As measured, unstrained NiAl (Pm-3m) has a volume of 11.96 Å³/atom (diffraction). NiAl [R-3m] (-1.6% uniaxial strain along [1-100]) was studied in MACE-MPA-0 (machine-learned potential), where its volume equals 12.4 Å³ per atom.

Na4SnO3 [Cc, monoclinic] was studied in MACE-MPA-0+D3(BJ) (machine-learned potential), where its volume equals 16.4 Å³ per atom.

NiCuAl [F-43m, cubic] was studied in DFT (PBE), where its volume equals 14.5 Å³ per atom.

Within PET-MAD-S 1.6 (machine-learned potential), VSiC2 [P3m1, trigonal] is found to have a volume of 10.9 Å³ per atom.

ordered In0.5Ga0.5Te0.5Se0.5 [P2/m, monoclinic] (at 3 GPa) was studied in DFT (r2SCAN), where its volume equals 24.3 Å³ per atom.

Experiment gives YTaO4 (P2/c) a volume of 12.25 Å³/atom (diffraction). yttrium tantalate [P-4m2, tetragonal] was studied in DFT (PBE), where its volume equals 11.6 Å³ per atom.

Within DFT (PBE), Sn3Si5 [P3m1] is found to have a volume of 25.6 Å³ per atom.

In experiments on unstrained AgF (Fm-3m), the volume is 14.89 Å³/atom (diffraction). Within DFT (PBEsol), B2 silver(I) fluoride (+2% biaxial strain in the (001) plane) is found to have a volume of 13.1 Å³ per atom.

When Zr (P63/mmc) is measured, the volume is 23.28 Å³/atom (diffraction). alpha-zirconium [P6_3/mmc, hexagonal] was studied in PET-MAD-S 1.6 (machine-learned potential), where its volume equals 23.6 Å³ per atom.

ordered Zr0.75Hf0.25O2 [Pmm2, orthorhombic] was studied in SevenNet-l3i5 (machine-learned potential), where its volume equals 11.6 Å³ per atom.

ordered Cd0.125Zn0.875S [P3m1, trigonal] was studied in PET-OMAD-S+D3(BJ) (machine-learned potential), where its volume equals 19.3 Å³ per atom.

Within MACE-MPA-0 (machine-learned potential), Si4CGe3 [Amm2] (+1% uniaxial strain along [010]) is found to have a volume of 18.6 Å³ per atom.

When unstrained BiPd (Cmc21) is measured, the volume is 20.90 Å³/atom (diffraction). Within DFT (PBE), β-BiPd (+1.5% uniaxial strain along [100]) is found to have a volume of 22.0 Å³ per atom.

Pb2HfTiO6 [Pmm2] was studied in DFT (r2SCAN), where its volume equals 13.6 Å³ per atom.

Within PET-OMAD-S+D3(BJ) (machine-learned potential), Ga4PAs3 [Pm] (at 1 GPa) is found to have a volume of 21.1 Å³ per atom.

AuAgGa4 [Pmn2_1, orthorhombic] (+0.8% biaxial strain in the (010) plane) was studied in PET-OMAD-S (machine-learned potential) (remark: doubtful: it relaxed to a cell whose proportions differ from the given one's by over 8%), where its volume equals 17.5 Å³ per atom.

Within DFT (r2SCAN), titanium monosilicide [Cmmm, orthorhombic] is found to have a volume of 14.4 Å³ per atom.

When Zr0.5Ti0.5Se2 (P2/m) is measured, the volume is 23.13 Å³/atom (diffraction). ordered Zr0.5Ti0.5Se2 [I-4m2, tetragonal] was studied in DFT (LDA), where its volume equals 23.1 Å³ per atom.

BiSb3Se2Te4 [R3m, rhombohedral] was studied in PET-OMat-S+D3(BJ) (machine-learned potential), where its volume equals 30.5 Å³ per atom.

Within GFN1-xTB (tight binding), ordered Ga0.75Al0.25N [P-43m, cubic] (-1% uniaxial strain along [111]) is found to have a volume of 12.7 Å³ per atom.

Ga3Al3P5As [P3m1, trigonal] (+1% biaxial strain in the (0001) plane) was studied in GFN1-xTB (tight binding), where its volume equals 22.4 Å³ per atom.

YAg3Si2 [P6/mmm, hexagonal] was studied in DFT (PBEsol), where its volume equals 18.1 Å³ per atom.

Dy4FeBi2 [I-42d] was studied in DFT (PBE), where its volume equals 27.3 Å³ per atom.

Within DFT (PBE), ordered Mg0.5Cd0.5Si0.5Ge0.5O3 [R3, rhombohedral] (+0.75% biaxial strain in the (0001) plane) is found to have a volume of 10.5 Å³ per atom.